DFT results

Formula & Space group & Functional & Result & expt. \\
\hline
orthophosphoric acid & P2_1/c & vdW-DF-cx & a 5.820 Å; lattice constant b 4.790 Å; c-axis lattice parameter 11.775 Å; unit-cell angle β 96.10 deg & - \\
erbium monosilicide & Cmcm & revTPSS & average volume per atom 20.4 Å3/atom & volume 20.52 Å³/atom (diffraction) \\
δ-Er2S3 & P21/m & DFT (LDA) & ΔE_f -2.17 eV/atom & - \\
Fe2B2O5 & P-1 & optB88-vdW & a 3.126 Å; lattice constant b 6.482 Å; c-axis lattice parameter 8.899 Å; unit-cell parameter α 102.71 deg; unit-cell angle β 88.05 deg; angle between the a and b axes 94.62 deg & a = 3.231, b = 6.157, c = 9.355 Å (single crystal, single-crystal diffraction, on the paper's own axes) \\